DFT results

When NiIr2S4 [Fd-3m] is calculated with DFT (r2SCAN), the volume is 16.6 Å³ per atom.
When NH4VO(PO4)·H2O (P21) is measured, the volume is 9.38 Å³/atom (298 K, diffraction). We ran r2SCAN+U+rVV10 on NH4VO(PO4)·H2O [P21] and found that its volume is 9.0 Å³ per atom.
We ran DFT (r2SCAN) on In4Sn4Bi [I4/mmm] and found that its volume is 27.6 Å³ per atom.
When Sr3InGaSn2 [Imm2] is calculated with DFT (r2SCAN), the volume is 32.6 Å³ per atom.
When Sc2Ni3P4 [P-4m2] is calculated with DFT (r2SCAN), the volume is 13.9 Å³ per atom.
When Hf6CoGe2 [P-62m] is calculated with DFT (r2SCAN), the volume is 18.8 Å³ per atom.
We ran r2SCAN+rVV10 on ZrTiTe3 [Cmc2_1] and found that its volume is 28.2 Å³ per atom.
When CaCd5O6 [C2/m] is calculated with DFT (r2SCAN), the volume is 13.1 Å³ per atom.
We ran r2SCAN+rVV10 on Sr4MnP4 [P4_2/nmc] and found that its volume is 26.9 Å³ per atom.
We ran r2SCAN+U+rVV10 on K2CaVCl6 [Fm-3m] and found that its volume is 26.8 Å³ per atom.
When Ca4Pt2Zn3 [C2/m] is calculated with DFT (r2SCAN), the volume is 23.6 Å³ per atom.
We ran DFT (r2SCAN) on Cs2KTlF6 [Fm-3m] and found that its volume is 20.7 Å³ per atom.
We ran DFT (r2SCAN) on LaPuN3 [P-1] and found that its volume is 15.0 Å³ per atom.
When La2Pd4CuAs3 [P-4m2] is calculated with DFT (r2SCAN), the volume is 19.2 Å³ per atom.
We ran DFT (r2SCAN) on La5Ge2As [I4/mcm] and found that its volume is 28.7 Å³ per atom.
We ran DFT (r2SCAN) on Y6Pd2N [P2_1/c] and found that its volume is 24.2 Å³ per atom.
When tungsten nitride trichloride (WNCl3) [P-1] is calculated with r2SCAN+rVV10, the volume is 24.7 Å³ per atom.
We ran DFT (r2SCAN) on Mg3Ni2RhIn3 [P-62m] and found that its volume is 17.0 Å³ per atom.
When TaMoAs4 [Cm] is calculated with DFT (r2SCAN), the volume is 17.6 Å³ per atom.
When Eu3Si2S8 [R-3c] is calculated with DFT (r2SCAN), the volume is 23.7 Å³ per atom.
We ran DFT (r2SCAN) on CaV3Sb4 [Fmmm] and found that its volume is 21.6 Å³ per atom.
When Nb2CrRu [P4/mmm] is calculated with DFT (r2SCAN), the volume is 15.2 Å³ per atom.
We ran DFT (r2SCAN) on Sc3GaO [Pm-3m] and found that its volume is 16.3 Å³ per atom.
When Ni2Bi3Te [C2/m] is calculated with DFT (r2SCAN), the volume is 24.1 Å³ per atom.